We ran DFT-PBE on LaCu2Sn2 (P4/nmm) (+4.5% uniaxial strain along [001], other dimensions held) and found that its energy relative to the unstrained cell is 14.14 meV/atom and its uniaxial stress, positive in tension is 4.554 GPa.

We ran DFT-r2SCAN on ordered Mg0.375Zn0.625Te (No. 25) (Pmm2 atomic arrangement with 54% mixed pairs) and found that its energy of formation is -0.7 eV/atom.

When PbSi2 (Cm) (on the lattice of SnSi2) is calculated with DFT-PBE, the mean distance to the nearest neighbour is 2.429 Å and the mean distance from the Pb site to its 4 nearest neighbours is 2.738 Å.

When WTiO4 (I-4m2) (+3.6% shear strain between [100] and [001]) is calculated with DFT-PBE, the mean distance to the nearest neighbour is 1.967 Å, the shortest distance from W to its first shell of neighbours is 1.967 Å and the longest distance from W to its first shell of neighbours is 2.062 Å.

When high quartz (SiO2) ([1-100] axis strained uniaxially by +1.2%) is calculated with non-SCC DFTB (tight binding), the volume is 13 Å³/atom. Experimentally, unstrained SiO2 (P6222) has a volume of 13.23 Å³/atom (diffraction).

When zinc blende GaAs is calculated with DFT-PBE, the shear modulus (Hill average) is 39.77 GPa, the Young's modulus (Hill average) is 97.53 GPa, the elastic constant C11 is 97.43 GPa, the elastic constant C12 is 40.29 GPa, the elastic constant C44 is 49.64 GPa and the Poisson's ratio (Hill average) is 0.226. In the lab, it shows a shear modulus of 46.6 GPa, a Young's modulus of 120.4 GPa (zincblende, isotropic polycrystal average), a C11 of 121.1 GPa, a C12 of 53.7 GPa (at room temperature, on a single crystal), a C44 of 59.4 GPa (at room temperature, on a single crystal) and a Poisson's ratio of 0.25.

When TaVO5 (No. 26) (lattice parameters set to TaNbO5 values) is calculated with DFT-PBEsol (remark: doubtful), the hole mass (harmonic mean over directions) is 4.736 m_e.

When Sn2Ge2SSe3 (R-3m) is calculated with PET-MAD-S 1.6 (machine-learned potential), the volume is 24 Å³/atom.